We ran DFT-HSE06 on Mg2SnZn2Te5 (space group I-4m2) and found that its formation energy is -0.6 eV/atom.

When SrTa4O11 (space group P6_322, no. 182) is calculated with DFT-HSE06, the computed direct band gap is 5.197 eV.

We ran DFT-PBEsol on Co2Ge (space group Pnma) (+0.8% uniaxial strain along [010]) and found that its a-axis lattice constant is 4.944 Å, its lattice parameter b is 3.800 Å, its lattice parameter c is 7.107 Å, its density is 9.477 g/cm3, its average nearest-neighbour interatomic distance is 2.347 Å and its shortest Ge–neighbor distance in the first coordination shell is 2.328 Å. In experiments on Co2Ge (orthorhombic Co2Si-type, Pnma), a = 5.02, b = 3.82, c = 7.26 Å (XRD, on the paper's own axes). In experiments on unstrained Co2Ge (hexagonal, P63/mmc), the density is 8.91 g/cm³.

We ran rSCAN on Sn4Ge5Si5 (space group R3m, no. 160) (remark: doubtful: it includes the strain energy of another functional's geometry) and found that its formation energy is 0.1 eV/atom.

We ran rVV10 on WSTe (space group Cm) and found that its formation energy is -0.4 eV/atom.

When CuSeF (space group C2/m, no. 12) is calculated with rVV10, the formation energy is -0.7 eV/atom.

We ran DFT-r2SCAN on Li2Al2SeS3 (space group Fmm2) (P1 order with 67% unlike pairs) and found that its volume per atom is 20 Å³/atom.

We ran DFT-r2SCAN on ordered NbSe0.75S1.25 (space group Cm, no. 8) (Cm chemical order, 50% hetero-pairs) and found that its computed energy gap is 0.0 eV.

We ran N12 on YSb2O4Cl (space group P4/mmm, no. 123) and found that its computed direct band gap is 1.681 eV.

We ran DFT-PBEsol on Mg3AlN3 (space group P6_3/mmc, no. 194) and found that its B_0 is 98 GPa.

When La2Pd2Cu (space group C2/m, no. 12) is calculated with DFT-HSE06, the mean density of states in a window of roughly ±0.2 eV centred on E_F is 0.514 states/eV per atom.

We ran DFT-PBEsol on CdSiBr6 (space group R-3) and found that its elastic stiffness constant C13 is 20.77 GPa, its elastic stiffness constant C33 is 63.96 GPa, its elastic stiffness constant C44 is 15.46 GPa, its VRH Poisson's ratio is 0.279, its longitudinal sound speed in the polycrystalline material is 3.084 km/s and its isotropic aggregate V_S is 1.708 km/s.